Calculated properties

## monoclinic PdIr3Ge2Si2 (space group Pm, #6)
DFT (PBE) results
formation enthalpy: -0.52 eV atom⁻¹

## CdZnTe2 (space group P63mc)
MACE-MPA-0+D3(BJ) (machine-learned potential) results
formation enthalpy: -0.35 eV atom⁻¹

## tetragonal YTaO4 (yttrium orthotantalate) (space group I-4m2, #119)
DFT-LDA results
formation enthalpy: -3.57 eV atom⁻¹
experiment: YTaO4 (M' monoclinic, P2/c): formation enthalpy = -2067 kJ/mol (powder, 298 K, oxide melt solution calorimetry with literature oxide enthalpies)

## rhombohedral ordered Zr1.5Ti1.5Hg (space group R32, #155)
PET-OMat-S (machine-learned potential) results
formation enthalpy: -0.11 eV atom⁻¹

## trigonal ZrSi5C6 (space group P3m1, #156)
r2SCAN meta-GGA results
formation enthalpy: -0.23 eV atom⁻¹

## tetragonal SnHfO4 (space group I41md, #109)
SevenNet-0 (machine-learned potential) results
formation enthalpy: -2.61 eV atom⁻¹

## rhombohedral AuAl (space group R-3m, #166)
MACE-MPA-0 (machine-learned potential) results
formation enthalpy: -0.29 eV atom⁻¹
experiment: AuAl (phase not stated): formation enthalpy = -77.4 kJ/mol (assumed ordered)

## hexagonal Li6CoSb2 (space group P-62m, #189)
PET-OMat-S (machine-learned potential) results
formation enthalpy: -0.18 eV atom⁻¹